Calculations on a (100)-oriented FeCoB2 surface (#119) (7.3 Å slab) with r2SCAN yield a density of states within about 0.2 eV of the Fermi level of 0.500 states/eV per atom, a spin polarisation near the Fermi level of -21.35 % and a largest spin moment on one atom of 2.211 μB.

With r2SCAN, we obtain for a Sn atom occupying a Sc lattice site (SnSc) (site 2 of 2) in YSc4N5 (#12) (1/12 substitution) a lattice constant a of 10.78 Å, a lattice constant b of 3.247 Å, a lattice constant c of 7.967 Å, a mean distance from the doped site to its 6 nearest neighbours of 2.270 Å and a change in volume per atom of -0.007 %.

Calculations on a (001) film of TiSi2 (about 11 Å thick, with zirconium in place of the outermost titanium) with PBE yield a density of states within about 0.2 eV of the Fermi level of 0.479 states/eV per atom.

With PBEsol, we obtain for ZrTa2Si9C12 (#157) a density of states within about 0.4 eV of the Fermi level of 0.236 states/eV per atom and an energy of mixing from TaSi3C4 and ZrSi3C4 in the P3m1 structure of -0.332 meV/atom.

With PBEsol, we obtain for a (010)-oriented Nb2Cr2CN surface (#11) (7.6 Å slab) (remark: doubtful) a density of states within about 0.2 eV of the Fermi level of 0.684 states/eV per atom, a spin polarisation near the Fermi level of 8.36 % and a largest spin moment on one atom of 1.323 μB.

Calculations on a (001)-oriented Ni2GeSi surface (#4) (13.8 Å slab) with PBEsol yield a density of states within about 0.2 eV of the Fermi level of 0.435 states/eV per atom.

With r²SCAN+rVV10, we obtain for a (11-20)-oriented GeSi2 surface (#156) (7.8 Å layer with hydrogen surface passivation) an electron affinity of 3.34 eV.

Experiment gives NiTe2 (P-3m1) a work function of 4.5 eV (single crystal, (0001) face, 300 K, low-energy cutoff in two-photon photoemission). Calculations on a (10-10)-oriented CdI2-type NiTe2 surface (16.6 Å slab) with PBE yield a work function of 4.72 eV.

With PET-OMAD-S+D3(BJ) (machine-learned potential), we obtain for SrCa (#123) a volume of 43.0 Å³/atom.

Measurements on bulk SiO2 (phase not stated) find a band gap of 9.0 eV (300 K). With HSE06@PBE, we obtain for the (110) facet of orthorhombic tridymite (SiO2) (#20) (4.4 Å slab) a calculated band gap of 7.31 eV.

With MACE-MPA-0 (machine-learned potential), we obtain for a Sn atom occupying an Al lattice site (SnAl) (next to 8 Al and 4 Ti) in TiGaAl (#119) (1/8 substitution) a substitution energy of 1.03 eV.

Calculations on an Au atom occupying a Co lattice site (AuCo) in CoNi3Al4 (#123) (1/4 substitution) with PET-OMat-S (machine-learned potential) yield a substitution energy of 0.97 eV.

Calculations on CoPdNi6Ge4Si4 (Cm) with rSCAN (remark: doubtful: it includes the strain energy of another functional's geometry) yield an energy of mixing from PdNi3Ge2Si2 and CoNi3Ge2Si2 in the Pm structure of 3.715 meV/atom.

With PET-OMat-S+D3(BJ) (machine-learned potential), we obtain for a (010)-oriented CaMgSi surface (#62) (6.6 Å slab) a surface energy of 1.26 J/m2.

In experiments on RuSi (P213), the band gap is 0.26 eV (electrical transport). Calculations on B20 RuSi with r²SCAN0 (remark: doubtful: the step to a band edge, which was taken from another method's bands, may not hold here) yield a calculated smallest direct gap of 1.468 eV.

Calculations on an Au atom occupying a Pt lattice site (AuPt) in TiPtSi (#216) (1/8 substitution) with PBE yield a lattice constant a of 5.912 Å, a mean distance from the doped site to its 8 nearest neighbours of 2.603 Å and a change in volume per atom of 0.788 %.